DFT results

Formula & Symmetry & Case & observed & Method & Theoretical band gap [eV] \\
\hline
monoclinic Mo₂Te₆W & No. 12 & - & - & optB88-vdW & 0.00 \\
cubic Ba₂FeHfO₆ & No. 225 & - & - & DFT (LDA) & 0.00 \\
Cs2Zn2AsP & P-6m2 & - & - & hybrid DFT (HSE06) & 1.01 \\
monoclinic Hg₃Pb₂S₂Te₃ & No. 8 & - & - & BEEF-vdW & 0.68 \\
triclinic C₃₄H₄₄ & No. 2 & - & - & HISS & 2.33 \\
Sr2ScNbO6 & C2/m & - & - & SCAN+rVV10 & 3.50 \\
monoclinic C₈Si₆TaV & No. 6 & +3% [100] uniaxial strain, lateral dimensions fixed & - & DFT (r2SCAN) & 0.00 \\
orthorhombic AgCu₆Ni & No. 25 & - & - & r2SCAN+SOC & 0.00 \\
tetragonal Al₈Cu & No. 139 & (001) in-plane biaxial strain of -1% & - & DFT-PBEsol & 0.00 \\
trigonal C₂Hf₃ScSe₂ & No. 156 & at the lattice parameters of ScHf₃C₂S₂ & - & mBEEF & 0.00 \\
B2 BaS & - & pressure: 1.5 GPa & BaS (NaCl type, Fm-3m) at ambient pressure: band gap 3.81 eV (single crystal, 2 K, indirect, X conduction band to Gamma valence band) & HLE17 & 2.27 \\
Lu2Al3P3S3 & Pmm2 & - & - & N12-SX & 2.57 \\
monoclinic Cu₃GeO₈Sn₄ & No. 6 & pressure: 3 GPa & - & rev-vdW-DF2 & 0.00 \\
trigonal C₂Nb₃P₂Sc & No. 156 & - & - & vdW-DF3-opt1 & 0.00 \\
orthorhombic NiS & No. 36 & - & NiS (hexagonal NiAs-type, low-temperature phase, P63/mmc): band gap 0.15 eV (single crystal, optical reflectivity) & DFT-PBEsol & 0.00 \\
orthorhombic O₃SrZr & No. 63 & pressure: 2.5 GPa & - & revM11 & 10.89 \\